First-principles data

Measurements on BaAlGeH (P3m1) find a volume of 21.32 Å³/atom (300 K, diffraction). According to PBE, BaAlGeH (space group P3m1, No. 156) has an atomic volume of 21.8 Å3/atom. At the PET-OMat-S (machine-learned potential) level, Co3Mn2S2 (space group R-3m, No. 166) (under biaxial strain of -4.5% in the (0001) plane) shows an atomic volume of 13.1 Å3/atom.